Formula, Space group, System, measured, Functional, Remark, Result
monoclinic YScGe2O7, C2, -, -, r2SCAN, signs depend on the cell's orientation, piezoelectric strain constant d14 3.1 pC/N; piezoelectric strain constant d16 2.9 pC/N; piezoelectric strain constant d21 1.7 pC/N; piezoelectric strain constant d22 -3.1 pC/N; piezoelectric strain constant d23 -2.1 pC/N; piezoelectric strain constant d25 4.0 pC/N
orthorhombic Ta2O5, Cmcm, temp. 300 K, -, r2SCAN, -, v_median of heat carriers along the axis of largest κ 2.5 km/s; τ_median of heat carriers along the axis of largest κ 10 ps
YCu2ScTe4, P2/m, -, -, HSE06 + spin-orbit coupling, -, n_i at 300 K 3.8e+14 per cm³; n_i at 600 K 1.5e+17 per cm³; n_i at 900 K 1.6e+18 per cm³
orthorhombic V2O5, Cmcm, n-type conduction, -, r2SCAN + spin-orbit coupling, -, 600 K Seebeck coefficient when doped to 1e+18 carriers per cubic centimeter -759 μV K⁻¹; 600 K Seebeck coefficient when doped to 1e+19 carriers per cubic centimeter -561 μV K⁻¹; 600 K Seebeck coefficient when doped to 1e+20 carriers per cubic centimeter -363 μV K⁻¹; 600 K Seebeck coefficient when doped to 1e+21 carriers per cubic centimeter -168 μV K⁻¹
Ba2DySbO6, Fm-3m, -, -, r2SCAN, -, Ba phonon band center 97 cm⁻¹; Dy phonon band center 155 cm⁻¹; Sb phonon band center 251 cm⁻¹; O phonon band center 386 cm⁻¹
CaHfO3, P4mm, -, -, r2SCAN, without LO-TO splitting, highest optical phonon frequency at Γ 617 cm⁻¹
wittichenite (BiCu3S3), -, -, -, r2SCAN, -, "maximum thickness-shear electromechanical coupling coefficient k² 2.2 %; largest thin-film piezoelectric coefficient e_31,f 0.23 C m⁻²; maximum energy harvesting figure of merit 0.46 GPa"
monoclinic CuBeGaSe3, Cm, temp. 600 K, -, r2SCAN, -, third-order anharmonic force in classically sampled thermal configurations as a percent of the harmonic force 27; four-phonon scattering as a percentage of all scattering of heat-carrying phonons 20; 100 × κ_C/(κ_P + κ_C) 3
trigonal BiB2O4F, P3_2, -, -, r2SCAN, -, square root of the c-axis mean-square displacement (MSD) of Bi at 298 K 0.074 Å; rms displacement of Bi perpendicular to c at 298 K 0.073 Å; square root of the c-axis mean-square displacement (MSD) of B at 298 K 0.071 Å; rms displacement of B perpendicular to c at 298 K 0.072 Å; square root of the c-axis mean-square displacement (MSD) of O at 298 K 0.081 Å; rms displacement of O perpendicular to c at 298 K 0.087 Å
triclinic Mg2MnSbO6, P1, -, -, r2SCAN+U and HSE06, -, frequency of the strongest IR mode 496 cm⁻¹; intensity of the strongest infrared line 1150 km/mol; total IR intensity 7684 km/mol; highest LO frequency of the IR-active modes 771 cm⁻¹
eldfellite-type NaV(SO4)2, -, temp. 300 K, -, r2SCAN+U, -, frequency at which the normalised accumulated lattice thermal conductivity for 100 nm crystallites reaches 50% 101 cm⁻¹; frequency at which the normalised accumulated lattice thermal conductivity for 100 nm crystallites reaches 90% 371 cm⁻¹
layered LiRhO2, R-3m, temp. 300 K, -, r2SCAN, -, wavenumber below which vibrational modes carry 50% of the heat current 123 cm⁻¹; wavenumber below which vibrational modes carry 90% of the heat current 399 cm⁻¹
Ca(H2PO2)2, C2/c, -, -, r2SCAN+rVV10, without LO-TO splitting, highest optical phonon frequency at Γ 2433 cm⁻¹
monoclinic La2AlCrO6, C2/m, temp. 300 K, -, r2SCAN+U, -, κ_ph ∥ a 4.8 W m⁻¹ K⁻¹; lattice thermal conductivity along [010] 5.8 W m⁻¹ K⁻¹; c-axis phonon thermal conductivity k_ph 6.2 W m⁻¹ K⁻¹
half-Heusler HfRhSb, -, -, -, r2SCAN, without LO-TO splitting, highest optical phonon frequency at Γ 202 cm⁻¹
rhombohedral Rb2Pt(IO3)6, R-3, temp. 300 K, -, r2SCAN, -, wavenumber below which vibrational modes carry 50% of the heat current 34 cm⁻¹; wavenumber below which vibrational modes carry 90% of the heat current 131 cm⁻¹
cubic LiGaRh4O8, F-43m, -, -, r2SCAN, -, highest LO frequency of the IR-active modes 637 cm⁻¹
Bi2WO6, C2/m, -, -, r2SCAN, -, average high-frequency dielectric constant ε_∞ 6.12
Tb2GeB2O8, Pbcn, at 300 K, -, r2SCAN, -, frequency at which the normalised accumulated lattice thermal conductivity for 100 nm crystallites reaches 50% 77 cm⁻¹; frequency at which the normalised accumulated lattice thermal conductivity for 100 nm crystallites reaches 90% 330 cm⁻¹
tetragonal Tm2Ni2Sn, P4/mbm, -, -, r2SCAN, -, electron–phonon mass-enhancement parameter λ 0.39; percentage of the electron-phonon coupling constant λ from the three lowest branches 18 %; critical temperature for superconductivity with the 4f electrons treated as nonmagnetic 0.17 K; superconducting critical temperature T_c in anisotropic theory with 4f magnetism ignored 0.28 K; McMillan estimate of T_c with the 4f electrons treated as non-magnetic 0.19 K; Allen–Dynes T_c neglecting 4f magnetic moments 0.19 K
LaMoO4F, C2/m, -, -, r2SCAN, -, vibrational free energy at 50 K 61 meV/atom; vibrational free energy at 100 K 58 meV/atom; vibrational free energy at 200 K 43 meV/atom; vibrational free energy at 298 K 20 meV/atom; vibrational free energy at 600 K -87 meV/atom; vibrational free energy at 1000 K -284 meV/atom
monoclinic LiHo3Ge2O8F2, C2/c, -, volume = 12.19 Å³/atom (diffraction), r2SCAN, -, volume 12.1 Å^3/atom
PrNbO4, C2/c, -, -, r2SCAN, -, volume 13.7 Å^3/atom
trigonal ordered Mg0.5Hg0.5Te, P3m1, -, -, r2SCAN+rVV10, -, excess energy of the non-polar reference phase over the polar crystal 128 meV/atom
rhombohedral AgIn(SeO4)2, R-3, -, -, r2SCAN, has imaginary modes, high-frequency dielectric constant 3.40; refractive index (RI) 1.84; birefringence 0.015; normal-incidence reflectance below the band gap 0.088; optical polarizability 16.9 Å³ per formula unit; highest LO frequency of the IR-active modes 960 cm⁻¹
trigonal BaTiTeO6, P312, -, -, r2SCAN, without LO-TO splitting, highest optical phonon frequency at Γ 693 cm⁻¹
trigonal ordered Mg0.5Hg0.5Se, P3m1, n-type conduction, -, r2SCAN + spin-orbit coupling, "The undoped crystal's own electrons and holes change the coefficient by 10 μV/K or more up to 10¹⁸ per cm³ at 900 K, and the second set's often at heavier doping and lower temperature too. Those values hang on the gap, and on giving electrons and holes the same relaxation time. r2SCAN usually makes a gap too narrow. HSE06 gives these bands a gap of 1.03 eV", 600 K Seebeck coefficient when doped to 1e+18 carriers per cubic centimeter -286 μV K⁻¹; 600 K Seebeck coefficient when doped to 1e+19 carriers per cubic centimeter -122 μV K⁻¹
hexagonal ordered W0.75Mo0.25SeS, P-6m2, -, -, r2SCAN and r2SCAN+rVV10, signs depend on the cell's orientation, r22 -0.31 pm/V
orthorhombic Mg3V2O8, Cmce, -, "static permittivity = 9.1 (orthorhombic, ceramic, microwave frequency, sintered at 1050 C)", r2SCAN, -, static ε_r 9.0
rhombohedral AcHICl, R3m, temp. 600 K, -, r2SCAN+rVV10, -, wavenumber below which vibrational modes carry 50% of the heat current 36 cm⁻¹; wavenumber below which vibrational modes carry 90% of the heat current 78 cm⁻¹
rhombohedral NaSmTe2, R-3m, -, -, r2SCAN, 4f levels left out, "fixed-lattice el-ph contribution to dE_g/dT at 300 K -0.30 meV/K; explicit (electron-phonon) part of the zero-point shift of E_g -70 meV; phonon-induced band gap shift at 300 K (fixed lattice, including zero-point motion) -133 meV"
monoclinic BiSb3Te3S3, Cm, -, -, r2SCAN + spin-orbit coupling, "The undoped crystal's own electrons and holes change the coefficient by 10 μV/K or more up to 10¹⁸ per cm³ at 300 K, up to 10¹⁹ at 600 K and up to 10¹⁹ at 900 K, and the second set's often at heavier doping and lower temperature too. Those values, of which some even have their sign reversed, hang on the gap, and on giving electrons and holes the same relaxation time. r2SCAN usually makes a gap too narrow. HSE06 gives these bands a gap of 0.27 eV", intrinsic σ/τ at 300 K 0.043 ×10¹⁸ per Ω m s; intrinsic σ/τ at 600 K 0.40 ×10¹⁸ per Ω m s; intrinsic σ/τ at 900 K 1.2 ×10¹⁸ per Ω m s